compound  space group  case  theory  remark  result  experimental value
Sn2CoN2  I4/mmm  -  r²SCAN  doubtful  volume per atom 15.1 Å³ per atom  -
AgCuAu3Sn3  P3m1  +3% (10-10) biaxial strain  GGA-PBEsol  -  density of states within about 0.2 eV of the Fermi energy 0.364 states/eV per atom; average in-plane stress (σxx + σyy)/2 (tensile > 0) 1.829 GPa  -
rhombohedral AgBiSe2  R-3m  -  r²SCAN  -  threshold energy for strong absorption (10 per micrometer) 1.610 eV; reflectivity R(λ = 589 nm) 58.87 %; refractive index at 589 nm 6.829; k at 589 nm 2.263; refractive index at 193 nm 1.015; k at 193 nm 1.432  -
Hf2AlN  R-3m  -  DFT-LDA  -  theoretical band-gap energy 0.00 eV  -
Nb2WMo4  Fmm2  -  r²SCAN  -  a 3.190 angstrom; b-axis lattice constant 4.523 angstrom; unit-cell edge length c 31.60 angstrom; mass density 10.98 g/cm^3; avg. NN distance rNN 2.738 angstrom; shortest bond length from W to its first coordination sphere 2.721 angstrom  -
Nb3Co2NiSi3  P3m1  -  SevenNet-l3i5 (machine-learned potential)  -  volume per atom 15.3 Å³ per atom  -
MoNbAs3  C2/m  -0.8% biaxial strain in the (100) plane  GGA-PBEsol  -  density of states within about 0.2 eV of the Fermi energy 0.484 states/eV per atom; elastic strain energy 1.866 meV atom⁻¹; average in-plane stress (σxx + σyy)/2 (tensile > 0) -2.092 GPa  -
FeNiF6  R-3  -  GGA-PBEsol  -  max. atomic spin moment ms 3.724 μB  -
Mo2O2ICl7  P1  -  HSE  -  average electron effective mass 1.48 m_0  -
Mg2SnGeP4  I-4  -  GGA-PBEsol  -  mh* (harmonic average over directions) 0.292 m_0; shear modulus (VRH average) 28.16 GPa; Hill Young's modulus EH 73.78 GPa; C11 93.54 GPa; C12 50.10 GPa  -
stannite-type Cu2CdSnSe4  -  +6.75% shear, axes [100] and [001]  HSE  -  theoretical lowest direct bandgap 0.483 eV  unstrained Cu2CdSnSe4 (I-42m): band gap 0.89 eV
In2ZrCl6  P-3m1  in the In2TiCl6 lattice  GGA-PBEsol  -  theoretical lowest direct bandgap 2.653 eV  -